Computed values

* antifluorite dicalcium silicide: HISS calculated bandgap 1.2 eV [measured: Ca2Si (Pnma): band gap 0.9 eV (298 K)]
* zinc-blende magnesium telluride: HSE06 calculated bandgap 3.3 eV [measured: band gap 3.6 eV]
* TiCoGe (P-62m), +3.6% biaxial strain in the (0001) plane, other dimensions held: PBEsol calculated bandgap 0.0 eV
* AlB$_4$N$_5$ (I$\bar{4}$m2, #119), -2% uniaxial strain parallel to [110]: HSE06 calculated bandgap 4.4 eV
* BiAlSr$_2$O$_6$ (I4/m, #87): HSE06 calculated bandgap 2.5 eV
* ordered Sn$_{0.25}$Si$_{0.75}$ (P$\bar{4}$m2, #115), P = 1 GPa: vdW-DF-C09 calculated bandgap 0.1 eV
* chalcopyrite zinc germanium phosphide (I$\bar{4}$2d, #122): HSE06 calculated bandgap 1.9 eV [measured: band gap 2.2 eV]
* silver aluminum telluride (AgAlTe$_2$) (I$\bar{4}$2d, #122), -0.8% uniaxial strain parallel to [110]: Hartree-Fock calculated bandgap 8.0 eV [measured: unstrained AgAlTe2 (chalcopyrite, I-42d): band gap 2.27 eV (direct)]
* NbTa$_2$CN$_2$ (Pm, #6), applied [100]–[010] shear of +4.5%: PBEsol calculated bandgap 0.0 eV
* Mg2Zn3CdS2Se4 (P1), -4.5% biaxial strain in the (100) plane, other dimensions held: WC calculated bandgap 2.0 eV
* chalcopyrite zinc silicon phosphide: PBEsol+D3 calculated bandgap 1.2 eV [measured: band gap 2.07 eV (chalcopyrite)]
* ordered Mg$_{0.6}$Zn$_{0.2}$Cd$_{0.2}$ (Imm2, #44), P = 1.5 GPa: HSE06 calculated bandgap 0.0 eV
* CuScY (P4/nmm, #129): HSE06 calculated bandgap 0.0 eV
* Zn$_3$CdS$_3$Te (P3m1, #156), uniaxial ε_[1$\bar{1}$00] = +1.5%, ε$_⊥$ = 0: HSE06 calculated bandgap 1.1 eV
* ScInN2 (R-3m): DD-RSH-CAM calculated bandgap 3.2 eV
* Cu$_2$K$_2$SeS (C2/m, #12): vdW-DF-cx calculated bandgap 0.6 eV